BeZnSeTe (space group R3m, #160), -2% (0001) biaxial strain; PBEsol; volume per atom: 21.5 Å³ per atom
TaSiC₂ (space group P-4m2, #115); vdW-DF-cx; volume per atom: 12.3 Å³ per atom
B2 YZn (space group Pm-3m, #221); revPBE; volume per atom: 23.5 Å³ per atom; vs measured: volume = 22.90 Å³/atom (diffraction)
cubic potassium bismuthide; PBEsol; volume per atom: 38.8 Å³ per atom; vs measured: K3Bi (P63/mmc): volume = 45.17 Å³/atom (diffraction)
zinc-blende ZnSe (space group F-43m), at 0.5 GPa; r2SCAN+D3(BJ); volume per atom: 22.2 Å³ per atom; vs measured: ZnSe (F-43m) at ambient pressure: volume = 22.76 Å³/atom (diffraction)
ordered Ta₀.₅Nb₀.₅B (space group P4/mmm, #123); r2SCAN; volume per atom: 12.1 Å³ per atom
CdSnSe2 (space group P-4m2); r2SCAN; volume per atom: 33.3 Å³ per atom
Si₂GeC (space group P-4m2, #115); PBEsol; volume per atom: 15.0 Å³ per atom
AgMgPdSn (space group F-43m, #216); LDA; volume per atom: 16.9 Å³ per atom
hexagonal tungsten carbide; r2SCAN; volume per atom: 10.4 Å³ per atom; vs measured: volume = 10.32 Å³/atom (diffraction)
Mg₄TlAg₃ (space group Im-3m, #229); PBEsol; volume per atom: 18.9 Å³ per atom
cubic diamond (carbon), -1% (001) biaxial strain; AIREBO (force field); volume per atom: 5.5 Å³ per atom; vs measured: unstrained C (Fd-3m): volume = 5.67 Å³/atom (323 K, diffraction)
K3LiF4 (space group Pm-3m); optB88-vdW; volume per atom: 17.2 Å³ per atom
NiAs-type AuSn, -0.8% (11-20) biaxial strain; PET-MAD-S 1.6 (machine-learned potential); volume per atom: 22.8 Å³ per atom; vs measured: unstrained AuSn (P63/mmc): volume = 22.35 Å³/atom (diffraction)
rock-salt barium selenide, under 6 GPa pressure; PBEsol; volume per atom: 31.3 Å³ per atom; vs measured: BaSe (Fm-3m) at ambient pressure: volume = 35.94 Å³/atom (diffraction)
gamma-TiCu (space group P4/nmm, #129), under 6 GPa pressure; MACE-MPA-0 (machine-learned potential); volume per atom: 13.9 Å³ per atom; vs measured: TiCu (P4/nmm) at ambient pressure: volume = 14.22 Å³/atom (diffraction)